Calculated properties

* Ta₂WS₆ (Cm), atomically thin sheet, 1 layer: PET-MAD-S 1.6 (machine-learned potential) (remark: doubtful: it includes the strain energy of another functional's geometry) formation energy per atom -1.12 eV atom⁻¹
* gamma-InSe (R3m), sheet, 3 layers: PBE+D3(BJ) m_h* (harmonic average over directions) 1.491 m0
* (110) chalcopyrite AgAlS₂ surface, 8.0 Å film: PW91 ionization potential 6.13 eV
* Al₂InGaTe₃Se (Immm): r2SCAN cell volume per atom 25.2 Å^3/atom
* CaPbZrTiO₆ (Pm): r2SCAN (remark: doubtful) CBM effective mass 1.05 m0
* rutile HfO₂: PBEsol cell volume per atom 12.5 Å^3/atom; vs observed: HfO2 (P21/c): volume 11.53 Å³/atom (diffraction)
* Sb₂Te₃, neutral Te vacancy (6-fold site) in a sheet, under -2% of biaxial strain in its plane, 45-atom cell, Sb-rich: r2SCAN (remark: doubtful: it includes the strain energy of another functional's geometry) formation enthalpy 1.56 eV
* B1 PbTe: PET-OMAD-S (machine-learned potential) incompressibility 40 GPa; vs observed: bulk modulus 41.1 GPa (303 K)